r2SCAN+D4+SOC run on NaCu2PSe4 in I-42m finished: atomic volume = 22.0 Å3/atom
WC run on InGaSe2 in R-3m finished: atomic volume = 22.4 Å3/atom
OFR2 run on Cs2ThSnS4 in P2/m finished: atomic volume = 30.6 Å3/atom
MACE-MPA-0 (machine-learned potential) run on BeZnS2 in P3m1, -2% uniaxial strain along [1-100] finished: atomic volume = 17.2 Å3/atom
HSEsol run on ordered AlAs0.2Sb0.8 in R3m, at 6 GPa finished: atomic volume = 25.3 Å3/atom
DFT (r2SCAN) run on La6TeS12 in R-3 finished: atomic volume = 27.3 Å3/atom
DFT (r2SCAN) run on Y6PdPtAg4 in I4/mmm finished: atomic volume = 22.9 Å3/atom
PBEsol+D3 run on Zn3SSe2 in I-4m2, +2.4% biaxial strain in the (001) plane finished: atomic volume = 20.9 Å3/atom
PET-OMat-S (machine-learned potential) run on ScIn2Te2S2 in Cm finished: atomic volume = 28.3 Å3/atom
hybrid DFT (HSE06) run on B19 MoPt, -1% uniaxial strain along [001] finished: atomic volume = 14.8 Å3/atom
DFT (PBEsol) run on rhombohedral vanadium(III) oxide, -1% biaxial strain in the (10-10) plane finished: atomic volume = 9.3 Å3/atom [lab value: unstrained V2O3 (R-3c): volume 9.91 Å³/atom (diffraction)]
PET-OMAD-S+D3(BJ) (machine-learned potential) run on ordered Mg0.25Cd0.75Te in P-4m2 finished: atomic volume = 32.7 Å3/atom
DFT (r2SCAN) run on L12 Cu3Pt finished: atomic volume = 12.5 Å3/atom
BEEF-vdW run on V4WFe in Cmmm finished: atomic volume = 13.3 Å3/atom
CHGNet 0.3.0 (machine-learned potential) run on ZnPd2Cu in Fm-3m, +1.6% biaxial strain in the (110) plane finished: atomic volume = 14.3 Å3/atom
DFT (PBEsol) run on TiSn3S8 in R-3m finished: atomic volume = 22.3 Å3/atom